Calculated properties

Al3AsSb2 in Imm2, at p = 1.5 GPa; HSE; theoretical band gap 1.63 eV
GaBNAs in Pmc21; HSE; volume 12.6 Å³/atom
GeF4 in I-43m, at p = 4 GPa; HSE06+D3; volume 13.1 Å³/atom; vs measured: GeF4 (I-43m) at ambient pressure: volume 16.50 Å³/atom (diffraction)
BaGeAs2O8 in C2/m; M06-2X; theoretical direct band gap 8.688 eV